Calculated properties

At the PET-MAD-S 1.6 (machine-learned potential) level, vanadium aluminum carbide MAX phase (under uniaxial strain of +3% in the [1-100] direction) shows a lowest zone-centre optic mode frequency (negative when imaginary) of 105.6 1/cm.

At the r²SCAN+D3(BJ) level, LuBrI2 (P21/m) (-1.5% biaxial strain in the (010) plane) shows a lowest zone-centre optic mode frequency (negative when imaginary) of 33.65 1/cm.

Experiment gives unstrained ZnSe (F-43m) an electronic permittivity of 5.9 and a refractive index of 2.62 (average index). At the r²SCAN+D4 level, 2H-zinc selenide (-3% (10-10) biaxial strain) shows a lowest zone-centre optic mode frequency (negative when imaginary) of 47.85 1/cm, a ⟨ε∞⟩ of 6.293 and a zero-frequency electronic refractive index (directional average) of 2.509.

According to DFT-PBEsol, RbReCl6 (R-3) (-0.5% biaxial strain in the (10-10) plane) has a lowest zone-centre optic mode frequency (negative when imaginary) of 40.54 1/cm.

According to DFT-r2SCAN, tetragonal Al4GaN2P3 (I-4m2) (-0.8% (001) biaxial strain) has a lowest zone-centre optic mode frequency (negative when imaginary) of 96.51 1/cm.

At the DFT-PBEsol level, Ti5Cu (Cmmm) shows a lowest zone-centre optic mode frequency (negative when imaginary) of 48.95 1/cm.

According to DFT-PBEsol, CrB-type yttrium monosilicide has a lowest zone-centre optic mode frequency (negative when imaginary) of 151.1 1/cm.

According to DFT-HSE06, BaSr2SnO (P4/mmm) has a lowest zone-centre optic mode frequency (negative when imaginary) of 66.92 1/cm.

At the DFT-r2SCAN level, trigonal AlGaInSb3 (P3m1) shows a lowest zone-centre optic mode frequency (negative when imaginary) of 36.39 1/cm, a κl,avg (300 K) of 16.55 W/mK, a phonon thermal conductivity κph in the plane normal to c at 300 K of 18.10 W/mK, a lattice thermal conductivity parallel to c (300 K) of 13.45 W/mK and an isotopically pure lattice thermal conductivity κ_pure at 300 K, averaged over x, y and z of 16.77 W/mK.

At the PET-OMat-S (machine-learned potential) level, trigonal I3K2Rb (P-3m1) shows a lowest zone-centre optic mode frequency (negative when imaginary) of 35.57 1/cm.

At the r²SCAN+rVV10 level, rhombohedral GeSbScTe4 (R3m) (+3% (0001) biaxial strain) shows a lowest zone-centre optic mode frequency (negative when imaginary) of 32.99 1/cm.

According to DFT-PBEsol, GaAl5P6 (P-4m2) (at 4 GPa) has a lowest zone-centre optic mode frequency (negative when imaginary) of 75.06 1/cm, a κl,avg (300 K) of 41.69 W/mK, a phonon thermal conductivity κph in the plane normal to c at 300 K of 46.48 W/mK, a lattice thermal conductivity parallel to c (300 K) of 32.12 W/mK and an isotopically pure lattice thermal conductivity κ_pure at 300 K, averaged over x, y and z of 42.21 W/mK.

At the HSE12s level, monoclinic Ag2BaSe2SiTe2 (C2) (remark: doubtful) shows a lowest zone-centre optic mode frequency (negative when imaginary) of 20.08 1/cm.

According to DFT-PBEsol, Ga5PAs4 (I-4m2) (+1.6% biaxial strain in the (001) plane, other dimensions held) has a lowest zone-centre optic mode frequency (negative when imaginary) of 60.80 1/cm.

At the DFT-PBEsol level, Ti2W3CN4 (P3m1) shows a lowest zone-centre optic mode frequency (negative when imaginary) of 85.39 1/cm, a basal-plane ρe-ph at 300 K of 24.78 micro-ohm cm, a phonon contribution to the c-axis resistivity at 300 K of 100.3 micro-ohm cm, a λep of 0.273 and an electron mean free path at 300 K of 6.895 nm.

According to PET-OMAD-S (machine-learned potential), monoclinic BiIn2SbSe4 (P2/m) (+1.6% (001) biaxial strain) has a lowest zone-centre optic mode frequency (negative when imaginary) of 39.07 1/cm.

According to DFT-PBEsol, TiTa2NbC4 (Pmm2) has a lowest zone-centre optic mode frequency (negative when imaginary) of 120.8 1/cm, a λep of 0.611 and an electron mean free path at 300 K of 5.329 nm.

At the DFT-r2SCAN level, rhombohedral CdIn2O6Sn (R3) (uniaxially strained by +3% along [1-100], zero transverse strain) shows a lowest zone-centre optic mode frequency (negative when imaginary) of 97.95 1/cm, a ⟨ε∞⟩ of 4.585 and a zero-frequency electronic refractive index (directional average) of 2.141.

At the MACE-MPA-0 (machine-learned potential) level, rhombohedral Br6Na2PTl (R-3) shows a lowest zone-centre optic mode frequency (negative when imaginary) of 14.78 1/cm.

According to DFT-PBEsol, hexagonal AgAlZr (P-6m2) (under uniaxial strain of -1.5% in the [0001] direction) has a lowest zone-centre optic mode frequency (negative when imaginary) of 108.9 1/cm.

According to SevenNet-0 (machine-learned potential), CdBe6S7 (R3m) has a lowest zone-centre optic mode frequency (negative when imaginary) of 39.18 1/cm.

At the PET-OMat-S (machine-learned potential) level, CoNi2Cu (R-3m) shows a lowest zone-centre optic mode frequency (negative when imaginary) of 97.06 1/cm.

According to DFT-HSE06, KAuS (Pnma) has a lowest zone-centre optic mode frequency (negative when imaginary) of 20.09 1/cm.

At the r²SCAN+D3(BJ) level, orthorhombic silicon ditelluride (SiTe2) (Ibam) shows a lowest zone-centre optic mode frequency (negative when imaginary) of 44.27 1/cm.

At the DFT-r2SCAN level, monoclinic As2CaO8Sn (C2/m) (cell parameters taken from CaSnP2O8) shows a lowest zone-centre optic mode frequency (negative when imaginary) of -83.18 1/cm.

According to DFT-r2SCAN, rhombohedral Cs4SSe (R-3m) has a lowest zone-centre optic mode frequency (negative when imaginary) of 33.32 1/cm, a κl,avg (300 K) of 1.042 W/mK, a phonon thermal conductivity κph in the plane normal to c at 300 K of 1.026 W/mK, a lattice thermal conductivity parallel to c (300 K) of 1.076 W/mK and an isotopically pure lattice thermal conductivity κ_pure at 300 K, averaged over x, y and z of 1.043 W/mK.

At the r²SCAN+D3(BJ) level, Ti3S2Se4 (P3m1) shows a lowest zone-centre optic mode frequency (negative when imaginary) of 26.42 1/cm.

According to optB88-vdW, TiS2 (P63mc) has a lowest zone-centre optic mode frequency (negative when imaginary) of 19.02 1/cm.

According to DFT-PBEsol, monoclinic Ge2HfO8Zr (Cm) (P = 15 GPa) has a lowest zone-centre optic mode frequency (negative when imaginary) of 81.09 1/cm, a ⟨ε∞⟩ of 4.171 and a zero-frequency electronic refractive index (directional average) of 2.042.

According to PET-OMat-S+D3(BJ) (machine-learned potential), orthorhombic antimony selenide (Pnma) has a lowest zone-centre optic mode frequency (negative when imaginary) of 19.86 1/cm.

According to DFT-PBEsol, BiOF (R-3m) (on the lattice of ErOF) has a lowest zone-centre optic mode frequency (negative when imaginary) of 77.22 1/cm.

At the DFT-r2SCAN level, NbNi2 (Immm) shows a lowest zone-centre optic mode frequency (negative when imaginary) of 169.4 1/cm.